First-principles data

[PET-OMat-S (machine-learned potential)] Al4In7GaN12 (P3m1) (remark: without LO-TO splitting): highest-frequency Γ mode without LO–TO splitting = 715 cm⁻¹
[MACE-MPA-0 (machine-learned potential)] rock-salt HfN (Fm-3m), at 3 GPa (remark: without LO-TO splitting): highest-frequency Γ mode without LO–TO splitting = 406 cm⁻¹
[PET-OMAD-S+D3(BJ) (machine-learned potential)] Sb2Te3 (R-3m, #166), [11-20] axis strained uniaxially by -0.75% (remark: without LO-TO splitting): highest-frequency Γ mode without LO–TO splitting = 164 cm⁻¹; vs measured: unstrained Sb2Te3 (R-3m): highest zone-centre phonon = 166.4 cm⁻¹ (Raman)
[SevenNet-0 (machine-learned potential)] Sr2TiNbO6 (I4/m) (remark: without LO-TO splitting): highest-frequency Γ mode without LO–TO splitting = 670 cm⁻¹
[PET-MAD-S 1.6 (machine-learned potential)] CSiTi2 (Pmmn, #59) (remark: without LO-TO splitting): highest-frequency Γ mode without LO–TO splitting = 663 cm⁻¹
[PBE+rVV10L] antifluorite Mg2Ge (Fm-3m) (remark: without LO-TO splitting): highest-frequency Γ mode without LO–TO splitting = 249 cm⁻¹
[PET-OMAD-S+D3(BJ) (machine-learned potential)] Ga2N4ScY (R-3m, #166) (remark: without LO-TO splitting): highest-frequency Γ mode without LO–TO splitting = 655 cm⁻¹
[GGA-PBEsol] As2Be2Ca (P-3m1, #164), [0001] axis strained uniaxially by -2% (remark: without LO-TO splitting): highest-frequency Γ mode without LO–TO splitting = 481 cm⁻¹
[r2SCAN+rVV10] alpha-cristobalite O2Si, 1.5 GPa (remark: without LO-TO splitting): highest-frequency Γ mode without LO–TO splitting = 1169 cm⁻¹; vs measured: O2Si (P41212) at ambient pressure: highest zone-centre phonon = 1196 cm⁻¹ (powder, infrared spectroscopy)
[PET-OMat-S (machine-learned potential)] MoO6W (Pmm2, #25) (remark: without LO-TO splitting): highest-frequency Γ mode without LO–TO splitting = 916 cm⁻¹
[PET-MAD-S 1.6 (machine-learned potential)] TaMoN2 (C2/m) (remark: without LO-TO splitting): highest-frequency Γ mode without LO–TO splitting = 561 cm⁻¹
[GGA-PBE] Cs2NbO6Sb (P4/mmm, #123) (remark: without LO-TO splitting): highest-frequency Γ mode without LO–TO splitting = 531 cm⁻¹
[PET-MAD-S 1.6 (machine-learned potential)] AuScGa2 (Fm-3m) (remark: without LO-TO splitting): highest-frequency Γ mode without LO–TO splitting = 212 cm⁻¹
[GFN1-xTB (tight binding)] CGe4 (I-4m2, #119) (remark: without LO-TO splitting): highest-frequency Γ mode without LO–TO splitting = 462 cm⁻¹
[GGA-PBEsol] B6Sr (Pm-3m, #221) (remark: without LO-TO splitting): highest-frequency Γ mode without LO–TO splitting = 1247 cm⁻¹
[LDA] In2AsP (P-4m2), +2.4% biaxial strain in the (001) plane (remark: without LO-TO splitting): highest-frequency Γ mode without LO–TO splitting = 297 cm⁻¹
[GGA-PBEsol] Cu2S4W, 2D form, biaxial strain ε_∥ = +1% (remark: without LO-TO splitting): highest-frequency Γ mode without LO–TO splitting = 455 cm⁻¹
[LDA] PbSn (R-3m), +3% biaxial strain in the (10-10) plane, other dimensions held (remark: without LO-TO splitting): highest-frequency Γ mode without LO–TO splitting = 76 cm⁻¹
[GGA-PBE] AlGaIn2N4 (Cm, #8) (remark: without LO-TO splitting): highest-frequency Γ mode without LO–TO splitting = 665 cm⁻¹
[SevenNet-l3i5+D3(BJ) (machine-learned potential)] Te-I, (0001) plane strained biaxially by -0.75% (remark: without LO-TO splitting): highest-frequency Γ mode without LO–TO splitting = 105 cm⁻¹; vs measured: unstrained Te (P3221): highest zone-centre phonon = 141 cm⁻¹ (Raman at room temperature)
[GGA-PBE] NaO2Y (I41/amd, #141) (remark: doubtful; without LO-TO splitting): highest-frequency Γ mode without LO–TO splitting = 404 cm⁻¹
[r²SCAN] As2GaIn (P3m1, #156), same cell size and shape as InGaSb2 (remark: without LO-TO splitting): highest-frequency Γ mode without LO–TO splitting = 181 cm⁻¹
[LDA] chalcopyrite AgGaSe2 (remark: without LO-TO splitting): highest-frequency Γ mode without LO–TO splitting = 248 cm⁻¹; vs measured: highest zone-centre phonon = 254.8 cm⁻¹ (Raman scattering)
[PET-OMAD-S (machine-learned potential)] H4N2SeZn (P21, #4), same cell size and shape as ZnN2H4Te (remark: without LO-TO splitting): highest-frequency Γ mode without LO–TO splitting = 3347 cm⁻¹
[SevenNet-l3i5 (machine-learned potential)] Cr2HfN5Ti2 (R3m, #160) (remark: without LO-TO splitting): highest-frequency Γ mode without LO–TO splitting = 585 cm⁻¹
[PET-MAD-S 1.6+D3(BJ) (machine-learned potential)] Zn2Cl3Br (P3m1) (remark: without LO-TO splitting): highest-frequency Γ mode without LO–TO splitting = 272 cm⁻¹
[PET-MAD-S 1.6 (machine-learned potential)] ClCuMgN (I-4m2, #119) (remark: without LO-TO splitting): highest-frequency Γ mode without LO–TO splitting = 633 cm⁻¹
[GGA-PBEsol] GeSn (F-43m, #216) (remark: without LO-TO splitting): highest-frequency Γ mode without LO–TO splitting = 229 cm⁻¹
[WC] HgS (P63mc) (remark: without LO-TO splitting): highest-frequency Γ mode without LO–TO splitting = 293 cm⁻¹; vs measured: HgS (cinnabar, P3121): highest zone-centre phonon = 347.6 cm⁻¹ (powder, Raman spectroscopy)
[MACE-MPA-0 (machine-learned potential)] AuNi3Sn4 (C2/m, #12) (remark: without LO-TO splitting): highest-frequency Γ mode without LO–TO splitting = 220 cm⁻¹
[GGA-PBE] SiSn (P63mc, #186) (remark: without LO-TO splitting): highest-frequency Γ mode without LO–TO splitting = 335 cm⁻¹
[Stillinger-Weber (force field)] MoTe2, 2D form, biaxial strain ε_∥ = -1% (remark: without LO-TO splitting): highest-frequency Γ mode without LO–TO splitting = 330 cm⁻¹